How well do first-principles methods describe beta-TiCl3?

### Lattice constant a
| source | value | notes |
|---|---|---|
| rev-vdW-DF2 | 6.176 Å | calculated |
| PBE+D3(BJ) | 6.18 Å | calculated |
| expt. | 6.27 Å | β, X-ray diffraction |

### Volume
| source | value | notes |
|---|---|---|
| r²SCAN+U | 26.6 Å³/atom | calculated |
| HSE06+D3 | 23.53 Å³/atom | calculated |
| rev-vdW-DF2 | 23.63 Å³/atom | calculated |
| PBE+D3(BJ) | 23.34 Å³/atom | calculated |
| r²SCAN+rVV10 | 23.84 Å³/atom | calculated |
| r²SCAN+U+rVV10 | 24.47 Å³/atom | calculated |
| expt. | 24.77 Å³/atom | diffraction |

### Lattice constant c
| source | value | notes |
|---|---|---|
| PBE+D3(BJ) | 5.644 Å | calculated |
| rev-vdW-DF2 | 5.637 Å | calculated |
| expt. | 5.82 Å | β, X-ray diffraction |